Crystal & Space group & System & Theory & Largest atomic spin magnetic moment [μ_B] & measured \\
\hline
sodium manganese oxide (NaMnO$_{2}$) & #2 & -3.6% (001) biaxial strain & LDA & 3.672 & unstrained NaMnO2 (P-1): ordered moment 2.92 μB (for Mn, neutron powder diffraction) \\
niobium nickel phosphide (Nb$_{5}$Ni$_{4}$P$_{4}$) & #87 & - & PBE & 0.000 & - \\
VNbS4 & - & sheet & rSCAN & 1.251 & - \\
sodium lithium vanadium oxide (NaLiV$_{4}$O$_{10}$) & #6 & - & PBE+U & 1.020 & - \\
scandium ruthenium iron oxide (Sc$_{2}$RuFeO$_{6}$) & #146 & - & PBE & 3.449 & - \\
cesium vanadium bromide (CsVBr$_{3}$) & #194 & in the ferromagnetic phase & PBE0 & 2.659 & CsVBr3 (CsNiCl3 type, P63/mmc): ordered moment 1.8 μB (for V, extrapolated to 0 K, neutron diffraction) \\
cadmium manganese selenide (CdMnSe$_{2}$) & #156 & - & LDA & 4.701 & - \\
Mn2AsBr & P3m1 & at 4 GPa & HSE06 & 3.938 & - \\
MnAlP$_{2}$S$_{6}$ & - & 2D sheet & LDA & 4.151 & - \\
iron platinum germanide (FePt$_{2}$Ge$_{2}$) & #63 & - & PBE & 2.570 & - \\
gadolinium ruthenium carbide (GdRu$_{12}$C$_{6}$) & #166 & - & PBE+U & 6.890 & - \\
WCrO4 & P-421m & -1.5% biaxial strain in the (110) plane & r2SCAN & 2.037 & - \\